When the (100) surface of MgC2 (P42/mnm) (15.7 Å film) is calculated with DFT (LDA), the ionization potential is 6.26 eV.

We ran r2SCAN+SOC on a Ba2MgP2(100) slab (Cmc2_1) (8.9-Å-thick slab) (remark: doubtful: it includes the strain energy of another functional's geometry) and found that its surface energy is 0.85 J/m².

When an YAgAl(10-10) slab (P-62m) (6.2-Å-thick slab) is calculated with DFT (r2SCAN), the mean distance to the nearest neighbour is 2.769 Å, the distance between the film's outermost nuclei is 4.879 Å and the shortest distance between two atoms is 2.704 Å.

We ran r2SCAN+rVV10 on Cr substituting for Cu in a sheet of CuGeO3 (1 in 6) (remark: doubtful) and found that its work function is 5.37 eV.

We ran r2SCAN+SOC on a neutral In vacancy in NbPt6In (P4/mmm) (cell size N_atoms = 32) and found that its density of states within about 0.4 eV of the Fermi level is 0.479 states/eV per atom.

When a PdCuZnAl(110) slab (P4mm) (8.6-Å-thick slab) is calculated with HISS, the calculated band gap is 0.00 eV.

We ran DFT (LDA) on a Pd4AuCu(101) slab (P4/mmm) (10.7-Å-thick slab) and found that its work function is 5.28 eV.

When the (100) surface of CoGa2Al6 (Immm) (8.2 Å film) is calculated with DFT (r2SCAN) (remark: doubtful), the density of states within about 0.2 eV of the Fermi level is 0.373 states/eV per atom.

When a neutral O vacancy (next to 2 Rh) in Ba4RhO6 (I4/mmm) (33-site supercell, all Δμ = 0 relative to the elemental phases) is calculated with DFT (PBEsol), the formation energy is 2.69 eV.

We ran DFT (PBEsol) on an In2SnS(110) slab (I-42d) (4.4-Å-thick slab) and found that its surface energy is 0.31 J/m².

When a CoNi(11-20) slab (P-6m2) (4.9-Å-thick slab) is calculated with BEEF-vdW, the work function is 4.67 eV.

We ran r2SCAN+D3(BJ) on HfZrCl4Br4 (P2) and found that its volume is 30.1 Å³ per atom.

When the (001) surface of CdAs2 (P41212) (10.3 Å film) is calculated with DFT (PBEsol), the surface energy is 0.34 J/m².

When HfZr2S3Te3 (P1) is calculated with r2SCAN+D3(BJ), the density of states within about 0.4 eV of the Fermi level is 0.174 states/eV per atom.

We ran B3PW91 on Pt substituting for Pd in ThPdPb (F-43m) (1 in 8) and found that its calculated widest gap near the Fermi level is 0.872 eV and its calculated gap between filled and empty levels is 0.872 eV.

When Co3Ni (I4/mmm) is calculated with SevenNet-l3i5 (machine-learned potential), the formation energy is -0.01 eV per atom.

When SnP2 (Pa-3) is calculated with r2SCAN+rVV10, the density of states within about 0.4 eV of the Fermi level is 0.190 states/eV per atom.

We ran DFT (LDA) on a substitutional Te impurity at the S site (site 2 of 3) in a sheet of HfPt2S3Se3 (1/9 substitution) and found that its ionization potential is 5.55 eV.

We ran r2SCAN+SOC on a substitutional Se impurity at the Sb site in a sheet of GeSbTe3 (1/8 substitution) (remark: doubtful: it includes the strain energy of another functional's geometry) and found that its substitution energy is 0.88 eV.

We ran DFT (PBEsol) on a Fe3N2(100) slab (Pnma) (11.4-Å-thick slab) (remark: doubtful) and found that its work function is 4.46 eV.

We ran hybrid DFT (HSE06) on a Mn4Co3Ni(100) slab (I4/mmm) (8.0-Å-thick slab) and found that its net magnetic moment is 2.64 μB per atom.

We ran hybrid DFT (HSE06) on a neutral Sb vacancy (site 1 of 4) in In2AlPSb2 (Cm) (cell size N_atoms = 36) and found that its calculated widest gap near the Fermi level is 0.525 eV and its calculated gap between filled and empty levels is 0.000 eV.

When a substitutional Zn impurity at the Ga site in a sheet of RhGaSe3 (1/4 substitution) is calculated with HSE12s, the calculated gap between filled and empty levels is 0.000 eV.

When LaAg2Si2 (I4/mmm) is calculated with DFT (PBEsol), the volume is 19.1 Å³ per atom. Experiment gives it a volume of 19.63 Å³/atom (diffraction).

When a substitutional Ga impurity at the Sn site in SnSi3CGe3 (R3m) (1/4 substitution) is calculated with DFT (PBEsol), the substitution energy is 0.02 eV.

When a substitutional Se impurity at the S site (3-fold site) in Mo3S4 (R-3) (1/16 substitution) is calculated with DFT (r2SCAN), the calculated widest gap near the Fermi level is 0.500 eV and the calculated gap between filled and empty levels is 0.000 eV. In experiments on undoped Mo3S4 (Mo6PbS8 type, R-3), the band gap is 0 eV (a metal, no gap).

When a substitutional Mg impurity at the Si site in α-quartz silica (1/9 substitution) is calculated with hybrid DFT (HSE06), the calculated widest gap near the Fermi level is 4.276 eV, the calculated gap between filled and empty levels is 2.096 eV, the net spin moment of the cell is 2 μB and the largest spin moment on one atom is 0.430 μB. In the lab, undoped SiO2 (quartz, P3121) shows a band gap of 9.0 eV (approximate).

We ran hybrid DFT (HSE06) on the (110) surface of Y3Co2Ni (P4/mmm) (7.0 Å film) and found that its net magnetic moment is 0.22 μB per atom.

We ran r2SCAN+rVV10 on a substitutional Mg impurity at the Zn site in Sr3ZnN (R-3m) (1/7 substitution) and found that its density of states within about 0.4 eV of the Fermi level is 0.710 states/eV per atom.

When the (010) surface of Y5TiN6 (C2/m) (15.1 Å film) is calculated with HISS+SOC, the calculated band gap is 0.00 eV.

When Zr4Ag (I4/m) is calculated with TM, the density of states within about 0.2 eV of the Fermi level is 1.009 states/eV per atom.

When neutral Ge on the Pt site (14-fold site) in PtCoGe (P3m1) (cell size N_atoms = 36) is calculated with DFT (PBEsol) (remark: doubtful: the cells may be in different spin or electronic states, so their differences needn't come from the stated change), the spin polarisation near the Fermi level is -0.94 %, the net spin moment of the cell is 0.924 μB and the largest spin moment on one atom is 0.557 μB.